NiPdAs [P-62m] by DFT-PBE => volume 14.3 Å³ per atom
Ag2FCl [P4/mmm, tetragonal] by LAK => mean electron effective mass 0.37 electron masses
BiGaO3 [R-3, rhombohedral] by DFT-PBEsol => volume 14.4 Å³ per atom
Ta5VC3N3 [Imm2, orthorhombic] by AM05 (remark: doubtful: it includes the strain energy of another functional's geometry) => formation energy -0.69 eV per atom
SiO2 [P6222] by MACE-MPA-0 (machine-learned potential) => energy relative to the P21 structure 11.43 meV/atom
L12 Pd3Pt [Pm-3m, cubic] by DFT (r2SCAN) => density of states within about 0.2 eV of the Fermi level 1.840 states/eV per atom, mean Fermi velocity 2.756 10⁵ m/s
Ag2H2OTe [Pm, monoclinic] by DFT-PBEsol => volume 16.8 Å³ per atom
Ga4S3Te3 [Immm, orthorhombic], 2 GPa by revPBE => density of states within about 0.2 eV of the Fermi level 0.368 states/eV per atom
RbFeBO3 [P212121, orthorhombic] by PBE+U => formation energy -2.24 eV per atom
TiZr3O8 [I4/mmm, tetragonal] by hybrid DFT (HSE06) => theoretical band gap 3.31 eV
AlVTe4, free-standing 2D crystal by DFT-PBEsol (remark: not the ground state) => net magnetic moment 0.16 μB per atom
TaVS5 [Pm, monoclinic], 5 GPa by DFT-PBE => density of states within about 0.2 eV of the Fermi level 0.378 states/eV per atom
InGa4P2Sb3 [R3m, rhombohedral], (0001) plane strained biaxially by +0.75% by DFT-PBEsol => density of states within about 0.2 eV of the Fermi level 0.034 states/eV per atom, energy relative to the unstrained cell 1.056 meV/atom, mean in-plane stress, positive in tension 0.942 GPa
Ba2TiSnO6 [P4/mmm], +1.5% uniaxial strain along [110] by DFT (r2SCAN) => volume 13.6 Å³ per atom
CdS [Cmcm], on the lattice of MnS by PET-OMat-S+D3(BJ) (machine-learned potential) (remark: doubtful) => shear modulus (Hill average) 9.09 GPa, Young's modulus (Hill average) 25.94 GPa, Poisson's ratio (Hill average) 0.427, longitudinal speed of sound in a polycrystal 3.593 km/s, transverse speed of sound in a polycrystal 1.279 km/s, elastic Debye temperature 155.4 K [observed: unstrained CdS (P63mc): Poisson's ratio 0.38, longitudinal speed of sound 4.5 km/s (single crystal, 300 K, piezoelectrically active mode), transverse speed of sound 1.8 km/s (300 K), Debye temperature 215 K (from elastic constants, low-temperature limit, T = 0); unstrained CdS (hexagonal, P63mc): shear modulus 15 GPa (293 K, polycrystal average from single-crystal data), Young's modulus 42 GPa (293 K, polycrystal average from single-crystal data)]
NbN [Fm-3m], at 2.5 GPa by DFT-PBE (remark: doubtful) => density of states within about 0.2 eV of the Fermi level 0.452 states/eV per atom
MnIr3O4F6 [Fm-3m, cubic] by DFT (r2SCAN) => net magnetic moment 0.36 μB per atom
InGaO3 [R32, rhombohedral] by DFT-PBEsol => mean electron effective mass 0.18 electron masses
Lu2InGaO6 [P-6m2] by DFT-PBEsol => elastic constant C44 80.39 GPa, Poisson's ratio (Hill average) 0.328, longitudinal speed of sound in a polycrystal 5.623 km/s, transverse speed of sound in a polycrystal 2.848 km/s, elastic Debye temperature 406.4 K
NbMoS2Se2 [P-6m2, hexagonal], (0001) plane strained biaxially by -1.5% by DFT (LDA) => density of states within about 0.2 eV of the Fermi level 0.500 states/eV per atom
Cr4TiCN4 [P3m1, trigonal] by DFT-PBE => volume 8.5 Å³ per atom
Al2SeS [P-6m2, hexagonal] by hybrid DFT (HSE06) => theoretical smallest direct gap 3.066 eV
Hf2ZrTiS8 [P-42m, tetragonal], 2.5 GPa by hybrid DFT (HSE06) => theoretical band gap 1.49 eV
Ge5HfN8 [I-4, tetragonal] by DFT (r2SCAN) => mean electron effective mass 0.25 electron masses
SrGdCuO4 [I4mm, tetragonal] by PW91+U => density of states within about 0.2 eV of the Fermi level 0.259 states/eV per atom, spin polarisation near the Fermi level 0.83 %, largest spin moment on one atom 6.845 μB
HfCl3 (hafnium trichloride) [P-31m, trigonal] by rev-vdW-DF2 => volume 23.3 Å³ per atom
Sr2TiFeO6 [Fm-3m], +3% uniaxial strain along [110] by DFT-PBEsol (remark: doubtful) => density of states within about 0.2 eV of the Fermi level 0.327 states/eV per atom, spin polarisation near the Fermi level -97.19 %, largest spin moment on one atom 1.560 μB, energy relative to the unstrained cell 8.554 meV/atom, uniaxial stress, positive in tension 8.194 GPa
Z-phase NbCrN by PET-MAD-S 1.6 (machine-learned potential) => volume 11.2 Å³ per atom [observed: volume 11.36 Å³/atom (diffraction)]
Mn3PtNi2Sb3 [P3m1, trigonal], (0001) biaxial strain, ε∥ = -3%, ε⊥ = 0 by SevenNet-0 (machine-learned potential) => energy relative to the unstrained cell 23.24 meV/atom, mean in-plane stress, positive in tension -6.902 GPa
cubic barium zirconate by DFT-PBE => theoretical band gap 3.15 eV [observed: band gap 4.97 eV (powder, 295 K, diffuse reflectance)]
SnSi4C5 [P3m1, trigonal] by SevenNet-l3i5 (machine-learned potential) => shear modulus (Hill average) 110.1 GPa, Young's modulus (Hill average) 280.0 GPa, elastic constant C11 373.4 GPa, elastic constant C12 151.1 GPa, elastic constant C13 93.00 GPa, elastic constant C33 414.0 GPa
Cd3ZnS4 [P-43m, cubic], (001) plane strained biaxially by +1% by PW91 => theoretical band gap 1.25 eV